orthorhombic ordered Sn₀.₁₂₅Si₀.₃₇₅Ge₀.₅ in Amm2, orthorhombic / MS2 / theoretical smallest direct gap: 0.498 eV
monoclinic CoFe in P2₁/m, monoclinic / PBEsol / volume: 11 Å³ per atom [experiment: CoFe (Pm-3m): volume = 11.66 Å³/atom (diffraction)]